Simulation summary

CaBiO2Cl (space group Cmcm) was studied in PBEsol, where its static ε_r equals 23.

NaAgF2 (space group P21/m) (+2% uniaxial strain along [100]) was studied in r2SCAN, where its static ε_r equals 9.

Within r2SCAN, ZnSiN2 (space group I-42d) (+2% biaxial strain in the (110) plane) is found to have a static ε_r of 10.

Rb2Cd2OSe2 (space group C2/m) was studied in PBEsol, where its static ε_r equals 12.

BaSnTe2 (space group R-3m) was studied in PBEsol (remark: doubtful), where its static ε_r equals 31.

Within r2SCAN, LaPtSbO6 (space group P312) (-1.6% biaxial strain parallel to (0001)) is found to have a static ε_r of 13.

lead monosulfide (PbS) (space group P21/m) (1.5 GPa) was studied in r2SCAN (remark: doubtful), where its static ε_r equals 33. Experimentally, PbS (Fm-3m) at ambient pressure has a static permittivity of 169 (298 K).

Within r2SCAN, sodium metagallate (NaGaO2) (space group I-42d) (-2% biaxial strain parallel to (100)) is found to have a static ε_r of 7.

Within PBEsol, CdAlInO4 (space group Imma) is found to have a static ε_r of 11.

ScGaAl2N4 (space group P3m1) was studied in PBEsol, where its static ε_r equals 11.

Ba2WO5 (space group Pnma) (+3% uniaxial strain along [001], other dimensions held) was studied in PBEsol, where its static ε_r equals 78.

Within PBEsol, SrCaS2 (space group R-3m) is found to have a static ε_r of 12.

CsRb3N6I2 (space group P4) was studied in r2SCAN, where its static ε_r equals 6.

Within PBEsol, zinc-blende aluminium antimonide (under biaxial strain of +1.5% in the (110) plane, other dimensions fixed) (remark: doubtful) is found to have a static ε_r of 14. In experiments on unstrained AlSb (F-43m), the static permittivity is 11 (300 K).

Cd2PAt (space group I-42d) was studied in PBEsol (remark: doubtful), where its static ε_r equals 14.

Within PBEsol, AgYSSe (space group R3m) is found to have a static ε_r of 25.

Within r²SCAN+D4, LaLuCu2O2Se2 (space group P4mm) (under uniaxial strain of -2.4% in the [100] direction) is found to have a static ε_r of 19.

Within PBEsol, Rb6OTe2 (space group P-3m1) is found to have a static ε_r of 10.

LiMgGaO3 (space group Imm2) was studied in PBEsol, where its static ε_r equals 15.

Within r2SCAN, MgNb2S6 (space group C2/m) (lattice parameters set to MgV2S6 values) is found to have a static ε_r of 15.

Within r2SCAN, Ag2PtF6 (space group R-3) (shear strain of +2.25% between the [1-100] and [0001] directions) is found to have a static ε_r of 6.

Within r2SCAN, Ba2ScAgO4 (space group P4/mmm) is found to have a static ε_r of 18.

Within r2SCAN, Rb2GaScO4 (space group P2/m) (lattice parameters set to K2GaScO4 values) is found to have a static ε_r of 13.

Ca5B3O9F (space group Cm) (-1.5% uniaxial strain along [010]) was studied in r2SCAN, where its static ε_r equals 10.

α-zinc diphosphide (space group P43212) (shear strain of +4.5% between the [001] and [100] directions) was studied in PBEsol, where its static ε_r equals 11. Measurements on unstrained ZnP2 (P21/c) find a static permittivity of 9.3 (along c).

Within PBEsol, NaCaLuH6 (space group P-6) (-0.5% biaxial strain parallel to (0001)) is found to have a static ε_r of 12.

Ba6MgZnO8 (space group R32) was studied in r2SCAN, where its static ε_r equals 26.

Within PBEsol, Cs3RbCu2P2 (space group Pm) (remark: doubtful) is found to have a static ε_r of 14.

Within PBEsol, tetragonal strontium zirconium trioxide (space group I4/mcm) is found to have a static ε_r of 53. As measured, SrZrO3 (Pnma) has a static permittivity of 30 (ceramic, at 7 GHz).

Within r2SCAN, Li2AcInSe3S (space group Cm) is found to have a static ε_r of 15.

alpha-quartz germanium(IV) oxide (space group P3121) (-3% biaxial strain parallel to (0001)) was studied in r²SCAN+D3(BJ), where its static ε_r equals 6. Measurements on unstrained GeO2 (P42/mnm) find a static permittivity of 14.5 (single crystal, in the basal plane, infrared reflectance).

Within PBEsol, BaLuO6I (space group P312) is found to have a static ε_r of 11.